DFT results

Cu8SF6 (No. 148) / B3LYP+SOC (remark: doubtful: it relaxed to a cell whose proportions differ from the given one's by over 8%) / V/N 13.7 Å³/atom
SrGa2Te4 (No. 66) / PBEsol / V/N 31.9 Å³/atom; vs measured: volume 32.54 Å³/atom (diffraction)